First-principles data

r2SCAN run on MgTaAu2 (P4/mmm), on the lattice of MgTaIr2 finished: DOS within ~0.2 eV of E_F = 0.517 states/eV per atom, avg. Fermi velocity v_F = 7.001 10⁵ m/s, isotropically averaged Drude plasma energy = 6.999 eV, Drude plasma frequency for light polarized in the basal plane = 7.590 eV, intraband plasma frequency ω_p (E ∥ c) = 5.635 eV, bulk resistivity × MFP, directional mean = 7.734 10⁻¹⁶ Ω m²
r2SCAN run on In5N2As2Sb (R3m) finished: E_form = 0.0 eV atom⁻¹
MS1 run on Cs2SrSe2O8 (R-3m) finished: volume = 19 Å³ per atom
HSE06 run on α-PbO2-type GeO2 (Pbcn) finished: calculated E_gap = 4.0 eV [experimental value: GeO2 (rutile, P42/mnm): band gap = 4.68 eV (10 K, optical absorption)]
HSE06 run on Au2InSi3 (P-4m2) finished: DOS within ~0.2 eV of E_F = 0.320 states/eV per atom
HSE06 run on rhombohedral CaGa2B2O7 (R32), under 2 GPa finished: volume = 14 Å³ per atom
r2SCAN run on Sr2AsCl (R-3m), +1% biaxial strain in the (0001) plane finished: lowest zone-center optical phonon frequency (negative if imaginary) = 82.95 cm^-1, average high-frequency dielectric constant = 5.006, mean long-wavelength refractive index = 2.237
evGW0@PBEsol run on BeHgMg2S4 (R3m) finished: calculated minimum direct band gap = 2.352 eV
r2SCAN run on monoclinic NiWSe4 (P2/c) finished: mass per unit volume = 8.036 g/cm³, average distance from each atom to its closest neighbor = 2.422 Å, cell parameter a = 5.432 Å, unit-cell edge length b = 6.978 Å, cell parameter along the c axis = 6.090 Å, lattice angle β of the conventional cell = 91.53 deg
MS-B86bl run on cubic HfPtNiZn (F-43m) finished: calculated E_gap = 0.0 eV
PET-MAD-S 1.6 (machine-learned potential) run on In2Ga2NSb3 (P3m1), +1.2% shear strain between [11-20] and [0001] finished: total energy per atom referenced to zero strain = 0.270 meV atom⁻¹, shear stress σ_s = 0.268 GPa
PBEsol run on β-Si3N4 (P63/m) finished: lowest zone-center optical phonon frequency (negative if imaginary) = 173.9 cm^-1, direction-averaged lattice contribution to the thermal conductivity at room temperature = 155.9 W/mK, phonon thermal conductivity κ_ph in the plane normal to c at room temperature = 105.6 W/mK, c-axis component of the lattice thermal conductivity tensor at room temperature = 256.5 W/mK, orientation-averaged phonon thermal conductivity at room temperature for isotopically pure material = 162.7 W/mK [experimental value: thermal conductivity = 30 W/(m K) (ceramic, hot-pressed, average of commercial grades), thermal conductivity = 69 W/(m K) (in the basal plane, 300 K), thermal conductivity = 180 W/(m K) (along c, 300 K)]
WC run on Sc4As3S (Cmmm) finished: calculated E_gap = 0.0 eV
LDA run on Zn (Fm-3m) finished: volume = 13 Å³ per atom [experimental value: Zn (P63/mmc): volume = 15.21 Å³/atom (diffraction)]
r2SCAN run on trigonal Cd2OS (P3m1), under 0.5 GPa finished: volume change = -0.642 %
r2SCAN run on cubic Mg3HgS4 (P-43m) finished: calculated minimum direct band gap = 2.393 eV
CHGNet 0.3.0 (machine-learned potential) run on orthorhombic SiC (Imm2), +2.25% (010) biaxial strain finished: volume = 11 Å³ per atom [experimental value: unstrained SiC (R3m): volume = 10.34 Å³/atom (diffraction)]
PBEsol run on tetragonal Sr2MgZn (P4/mmm), +1.12% [100]/[001] shear strain finished: DOS within ~0.2 eV of E_F = 0.751 states/eV per atom, avg. Fermi velocity v_F = 4.287 10⁵ m/s, total energy per atom referenced to zero strain = 0.304 meV atom⁻¹, shear stress σ_s = 0.268 GPa
MS-PBEl run on tetragonal FeAlGe (P4/nmm), +6.75% [110]/[001] shear strain finished: DOS within ~0.2 eV of E_F = 0.515 states/eV per atom, total energy per atom referenced to zero strain = 10.04 meV atom⁻¹, shear stress σ_s = 4.501 GPa
HISS run on monoclinic AgHfVO5 (C2/c) (remark: doubtful) finished: reciprocal of the direction-averaged inverse hole effective mass = 3.735 mₑ
r2SCAN run on orthorhombic Ca2SnTe3 (Immm) finished: calculated minimum direct band gap = 1.426 eV
r2SCAN run on Ca4PSbBr2 (P2/m) finished: mass per unit volume = 3.314 g/cm³, average distance from each atom to its closest neighbor = 2.981 Å, cell parameter a = 7.535 Å, unit-cell edge length b = 4.380 Å, cell parameter along the c axis = 7.637 Å, lattice angle β of the conventional cell = 109.9 deg
HSE06 run on rutile TiO2 (P42/mnm) finished: calculated E_gap = 3.4 eV [experimental value: band gap = 3.0 eV (rutile, bulk)]
PBEsol run on orthorhombic Sn4SiGe3 (Pmm2) finished: volume = 28 Å³ per atom